With PBEsol, we obtain for a (11$\bar{2}$0)-oriented surface of Ni$_{3}$Cu (space group R$\bar{3}$m, #166) (thickness t = 6.2 Å) a surface energy per unit area of 2.5 J/m^2.
Calculations on Zr$_{2}$Ag$_{4}$Zn$_{3}$ (space group Fmmm, #69) with PBEsol yield a volume of 16 Å³/atom.
Calculations on the (100) surface of CaCu2O3 (space group Pmmn) (4.1 Å film) with PBEsol yield an electron affinity of 4.5 eV.
Calculations on an As substitutional on Ge in ordered Si$_{0.5}$Ge$_{0.25}$Sn$_{0.25}$ (space group P$\bar{3}$m1, #164) (on 1 of 8 sublattice sites) with r2SCAN yield an a-axis lattice constant of 4.099 Å, a unit-cell parameter c of 13.35 Å, an average bond length at the dopant site (4 nearest neighbors) of 2.501 Å and a change in cell volume per atom of 0.350 %.
With HSE06, we obtain for Sc$_{2}$CuGa$_{2}$ (space group C2/m, #12) a density of states within about 0.4 eV of the Fermi energy of 0.426 states/eV per atom.
With rVV10+SOC, we obtain for manganese disulphide (space group P$\bar{3}$m1, #164) a calculated bandgap of 0.0 eV. In the lab, MnS2 (Pa-3) shows a band gap of 2.0 eV (approximate value quoted from Zhou et al.).
Calculations on neutral interstitial C in HfPt$_{2}$Ag (space group P4/mmm, #123) (32 atoms per supercell, pure elements as reference) with r2SCAN+rVV10 (remark: doubtful: it includes the strain energy of another functional's geometry) yield a defect formation energy of 2.3 eV.
Calculations on a neutral Ta monovacancy (site 1 of 2) in MgZrTa$_{2}$O$_{8}$ (space group P2, #3) (24 atoms/cell) with PBEsol yield a calculated maximum gap around the Fermi energy of 2.992 eV and a calculated gap between the highest occupied and lowest unoccupied levels of 0.000 eV.